First-principles data

B6 Ga5 O18 Sc1 (C2, monoclinic)
functional: DFT-r2SCAN
bulk modulus B_0: 206 GPa

NaReN2 (P63/mmc)
functional: DFT-r2SCAN
bulk modulus B_0: 196 GPa

Al1 Ge6 O16 V1 (Pmmm, orthorhombic)
functional: r²SCAN+rVV10
bulk modulus B_0: 252 GPa

ordered BaHf₀.₅Ti₀.₅O₃ (Fm3̄m, cubic)
functional: DFT-r2SCAN
bulk modulus B_0: 176 GPa

YTaON2 (Ama2)
functional: DFT-r2SCAN
bulk modulus B_0: 200 GPa

wurtzite magnesium selenide
functional: DFT-r2SCAN
bulk modulus B_0: 50 GPa
experiment: MgSe (Fm-3m): bulk modulus 62.8 GPa (powder, energy-dispersive X-ray diffraction under pressure)

Zr12P13Se11 (Pmm2)
functional: r²SCAN+rVV10
bulk modulus B_0: 115 GPa

ZnInGaO4 (R3m)
functional: DFT-r2SCAN
bulk modulus B_0: 181 GPa